Computed values

Calculations on double perovskite Ba2LuSbO6 with GGA-PBEsol yield a volume of 14.5 Å³ per atom.
Calculations on ordered Hg0.125Zn0.875Te (P3m1) with PET-MAD-S 1.6 (machine-learned potential) yield a volume of 29.3 Å³ per atom.
Calculations on Pb2SnSe2Te (P-3m1) (under biaxial strain of +1.5% in the (10-10) plane) with rev-vdW-DF2 yield a volume of 32.1 Å³ per atom.
Calculations on SrZnO2 (Pnma) (at 4 GPa) with rigid-ion Morse (force field) yield a volume of 13.4 Å³ per atom. As measured, SrZnO2 (Pnma) at ambient pressure has a volume of 13.90 Å³/atom (diffraction).
With r²SCAN, we obtain for YZrCu (P4/nmm) a volume of 22.6 Å³ per atom.
With HSE, we obtain for Pd2HgCu3 (P4/mmm) a volume of 14.4 Å³ per atom.
With WC, we obtain for TaNiCuAl (F-43m) a volume of 13.4 Å³ per atom.
With MS1, we obtain for Ca3GeO5 (P-43m) a volume of 14.7 Å³ per atom.
Calculations on Li3AgBr4 (I-42m) with SevenNet-0 (machine-learned potential) yield a volume of 27.2 Å³ per atom.
With r²SCAN, we obtain for LaTlS2 (R-3m) a volume of 29.3 Å³ per atom.
With HISS, we obtain for SrCu2SiS4 (I-42m) (under biaxial strain of +3.6% in the (001) plane) a volume of 20.2 Å³ per atom.
Calculations on Ti3Ir2NiZn3 (P-62m) with r2SCAN+rVV10 yield a volume of 14.3 Å³ per atom.
With MACE-MPA-0 (machine-learned potential), we obtain for La2CuAl3 (P3m1) a volume of 23.3 Å³ per atom.
With GGA-PBEsol, we obtain for ramsdellite TiO2 (Pnma) (-1.2% biaxial strain in the (100) plane) a volume of 11.1 Å³ per atom. When unstrained TiO2 (Pnma) is measured, the volume is 11.43 Å³/atom (diffraction).
Calculations on Ni3Si (I4/mmm) with MACE-MPA-0 (machine-learned potential) yield a volume of 10.7 Å³ per atom.
Calculations on ZnWO4 (I41/a) with N12 yield a volume of 11.2 Å³ per atom. In experiments on ZnWO4 (P2/c), the volume is 11.03 Å³/atom (diffraction).
With r²SCAN, we obtain for Ba2CrTeO6 (Fm-3m) a volume of 13.6 Å³ per atom.
With r²SCAN, we obtain for ordered Sn0.25Si0.75 (Pmma) a volume of 23.3 Å³ per atom.
Calculations on BSi2As (I-42d) with optB86b-vdW yield a volume of 16.4 Å³ per atom.
Calculations on CrB3 (R-3m) with SG4 yield a volume of 7.7 Å³ per atom.
With LDA, we obtain for Ta2MoGa (P4/mmm) a volume of 15.9 Å³ per atom.
Calculations on Pb4HgSSe4 (R3m) with HSE yield a volume of 36.3 Å³ per atom.
With LDA, we obtain for TaNi (P4/mmm) a volume of 13.5 Å³ per atom.
With MACE-MPA-0 (machine-learned potential), we obtain for Cu2NiSiO4 (P2/m) a volume of 10.5 Å³ per atom.
Calculations on SnCd3S2Se2 (R3m) with HISS yield a volume of 22.4 Å³ per atom.
With rev-vdW-DF2, we obtain for LaCuSb (P-6m2) a volume of 24.6 Å³ per atom.
Calculations on CuIn3P2Te2 (P-4m2) with PET-MAD-S 1.6 (machine-learned potential) yield a volume of 27.9 Å³ per atom.
With GGA-PBEsol, we obtain for CaRhCoP2 (I-4m2) a volume of 14.5 Å³ per atom.
Calculations on W3MoC4 (Amm2) with PET-MAD-S 1.6 (machine-learned potential) yield a volume of 10.5 Å³ per atom.
Calculations on ZrSiC2 (P3m1) with revTPSS yield a volume of 13.3 Å³ per atom.
With r²SCAN, we obtain for zinc blende BeSe a volume of 17.2 Å³ per atom.
Calculations on TiCrNiAl (F-43m) (-2.4% uniaxial deformation along [001]) with AM05 yield a volume of 12.7 Å³ per atom.